DFT results

LAK run on wurtzite ZnS (space group P63mc), (10-10) surface, 10.0 Å film finished: computed E_gap = 3.0 eV; vs experiment: bulk ZnS (2H, P63mc): band gap = 3.91 eV (2 K, gap at Gamma)
rev-vdW-DF2 run on rhombohedral GeBi2Te4 (space group R3m), two-dimensional structure, 1 layer (remark: doubtful) finished: electron affinity (EA) = 5.0 eV
PET-OMat-S (machine-learned potential) run on indium(III) antimonide (InSb) finished: Voigt–Reuss–Hill shear modulus = 16.22 GPa, VRH-averaged elastic modulus E = 42.57 GPa, elastic stiffness constant C11 = 50.19 GPa, elastic stiffness constant C12 = 31.53 GPa, elastic stiffness constant C44 = 23.49 GPa, Poisson's ratio (Voigt–Reuss–Hill average) = 0.312; vs experiment: shear modulus = 24.2 GPa (zincblende, isotropic polycrystal average), Young's modulus = 61.9 GPa (zincblende, isotropic polycrystal average), C11 = 67.2 GPa (single crystal, 298 K, adiabatic), C12 = 36.7 GPa (ZnS type, single crystal, adiabatic), C44 = 30.2 GPa (ZnS type, single crystal, adiabatic), Poisson's ratio = 0.298 (isotropic average of measured elastic constants)
DFT (PBEsol) run on rhombohedral lithium hydride (LiH) (space group R-3m), neutral H monovacancy, under -2.4% of biaxial strain in the (111) plane, 54-atom cell finished: net spin magnetisation per cell = 1 μB, maximum spin magnetic moment on a single atom = 0.027 μB
DFT-LDA run on monoclinic GaIn5As6 (space group Cm), (010) face, 19.5 Å film finished: electron affinity (EA) = 4.7 eV
DFT-LDA run on trigonal AlInScN3 (space group P3m1), C-on-N substitution (next to 3 Al and 3 Sc), 1 in 12 finished: energy of substitution = 4.4 eV
DFT (PBE) run on monoclinic Cu5Ir (space group C2/m), (100) face, 6.3 Å film finished: near-Fermi-level density of states (DOS, window half-width ≈ 0.2 eV) = 0.623 states/eV per atom
rev-vdW-DF2 run on hexagonal ordered W0.5Mo0.5S2 (space group P-6m2), neutral Cu interstitial defect, 24-atom cell finished: maximum displacement of a host atom from its unrelaxed position = 0.181 Å
DFT (PBEsol) run on rhombohedral ordered Ga0.2Al0.8P0.4Sb0.6 (space group R3m), (11-20) face, 4.2 Å film finished: computed E_gap = 1.5 eV
DFT (PBEsol) run on thortveitite-type indium digermanate (space group C2/m), (110) face, 5.2 Å film finished: IP = 7.5 eV
SevenNet-l3i5 (machine-learned potential) run on rhombohedral ordered Na0.75Li0.25NbO3 (space group R3) finished: E_f = -2.4 eV/atom
DFT (PBE) run on tetragonal ordered Ba0.5Sr0.25Ca0.25TiO3 (space group I4/mmm) (remark: doubtful: the cell and its end members may not have kept one structure) finished: alloy formation enthalpy from the P4/mmm parent compounds BaSrTi2O6 and BaCaTi2O6 = 0.427 meV per atom
DFT (PBEsol) run on trigonal ordered Mg0.5Zn0.5O (space group P3m1), Ni-on-Zn substitution, 1 in 9 finished: energy of substitution = 2.6 eV
r2SCAN+D3(BJ) run on CdCl2-type cadmium(II) bromide, two-dimensional structure, 1 layer finished: computed lowest direct bandgap = 3.992 eV; vs experiment: bulk CdBr2 (R-3m): optical gap = 4.96 eV (lowest exciton absorption band)
DFT-LDA run on trigonal NbNBr (space group P3m1), two-dimensional structure, 2 layers finished: near-Fermi-level density of states (DOS, window half-width ≈ 0.2 eV) = 1.149 states/eV per atom
optB88-vdW run on rhombohedral copper chromium disulfide (CuCrS2) (space group R3m), neutral Cu monovacancy, 28-atom cell finished: net spin magnetisation per cell = 20 μB, maximum spin magnetic moment on a single atom = 2.739 μB
MACE-MPA-0+D3(BJ) (machine-learned potential) run on Al4TeSeSO, two-dimensional structure finished: maximum phonon frequency at Γ (simulation cell) = 574.2 1/cm, ΔE_mix vs. isostructural 2D Al4TeSeS2 and 2D Al4TeSeO2 = 25.61 meV per atom
DFT-LDA run on titanium mononitride (TiN), (001) face, 12.6 Å film finished: surface energy = 1.7 J m-2
HSE06 hybrid DFT run on CrSb2 (space group Pnnm) (remark: not the ground state) finished: maximum spin magnetic moment on a single atom = 3.371 μB; vs experiment: ordered moment = 1.94 μB (marcasite/loellingite type, for Cr, 4 K, neutron diffraction)
PBE+D3 run on rhombohedral ordered GaSe0.5S0.5 (space group R3m), two-dimensional structure, 1 layer (remark: doubtful) finished: IP = 6.0 eV
DFT (PBEsol) run on orthorhombic NiCoB2 (space group Amm2) finished: lattice parameter a = 2.977 Å, unit cell dimension b = 2.869 Å, cell length c = 7.217 Å
PET-MAD-S 1.6 (machine-learned potential) run on orthorhombic potassium lead tribromide (KPbBr3) (space group Amm2) finished: E_f = -1.5 eV/atom
LDA+SOC run on hexagonal WTiSe4 (space group P-6m2) (remark: doubtful: the average over energy may be far from the value at the Fermi level itself, and can even change the other way) finished: near-Fermi-level density of states (DOS, window half-width ≈ 0.4 eV) = 0.342 states/eV per atom
DFT (PBE) run on trigonal potassium aluminium molybdate (KAlMo2O8) (space group P-3m1), (10-10) face, 4.9 Å film finished: average distance from each atom to its closest neighbor = 1.810 Å, vertical distance between the film's topmost and bottommost nuclei = 6.915 Å, minimum nearest-neighbour distance = 1.690 Å